DFT results

- rhombohedral Bi (R-3m): DFT-LDA lattice constant a 4.500 Å, lattice constant c 11.51 Å, density 10.32 g/cm³, mean distance to the nearest neighbour 3.063 Å, shortest distance between two atoms 3.063 Å; vs observed: a = 4.546, c = 11.862 Å (rhombohedral layered (hexagonal setting), single crystal, 300 K, X-ray diffraction), density = 9.8 g/cm³ (rhombohedral, 298 K)
- Pb2SnSe3 (P-3m1): DFT (PBE) lattice constant a 4.360 Å, lattice constant c 10.70 Å
- SrLaCuO4 (I4mm), N substitutional on O (N(O)) (next to 1 Cu and 1 La), 5% N-doped: DFT (PBEsol) lattice constant a 3.833 Å, lattice constant c 12.28 Å, mean distance from the doped site to its 2 nearest neighbours 2.135 Å, change in volume per atom -0.084 %
- NaAlSi2O6 jadeite: DFT (PBEsol) lattice constant a 9.500 Å, lattice constant b 8.613 Å, lattice constant c 5.260 Å; vs observed: a = 9.428, b = 8.565, c = 5.226 Å (single crystal, single-crystal X-ray diffraction, on the paper's own axes)
- HfTe5 (Cmcm): r2SCAN+D3(BJ) lattice constant a 3.992 Å, lattice constant b 14.72 Å, lattice constant c 13.66 Å, density 6.759 g/cm³, mean distance to the nearest neighbour 2.882 Å, mean spacing of the layers 7.359 Å; vs observed: a = 3.974, b = 14.492, c = 13.73 Å (diffraction, on the paper's own axes), density = 6.858 g/cm³ (X-ray lattice constants)
- ε-Cu3Sn (Pmmn): DFT (PBEsol) lattice constant a 4.264 Å, lattice constant b 5.443 Å, lattice constant c 4.776 Å, density 9.269 g/cm³, mean distance to the nearest neighbour 2.598 Å, shortest distance between two atoms 2.566 Å; vs observed: a = 4.32, b = 5.49, c = 4.74 Å (diffraction, on the paper's own axes), density = 8.9 g/cm³ (orthorhombic Cu3Ti type)
- Ce (Fm-3m): DFT (PBEsol) lattice constant a 4.571 Å; vs observed: a = 4.82 Å (dense fcc (low-temperature), below 100 K)
- Sn3SeTe2 (C2/m): r2SCAN meta-GGA lattice constant a 7.657 Å, lattice constant b 13.29 Å, lattice constant c 7.655 Å, density 6.246 g/cm³, mean distance to the nearest neighbour 3.074 Å, β of the conventional cell 109.6 °
- LaBiFe2O6 (R3): DFT (PBEsol) lattice constant a 5.474 Å, lattice constant c 13.08 Å
- wolframite-type ScTaO4: DFT-LDA lattice constant a 4.773 Å, lattice constant b 5.624 Å, lattice constant c 5.064 Å, density 7.084 g/cm³, mean distance to the nearest neighbour 1.945 Å, β of the conventional cell 91.34 °
- Fe (I4/mmm): DFT (PBE) lattice constant a 2.421 Å, lattice constant c 3.683 Å
- WSTe (P-3m1), I substitutional on Te (I(Te)), ε_biaxial = -2.25%, strain plane (0001) in the ordered-cell basis, doping level 1/8: PBE+D3(BJ) lattice constant a 3.246 Å, lattice constant c 13.11 Å, change in volume per atom 0.351 %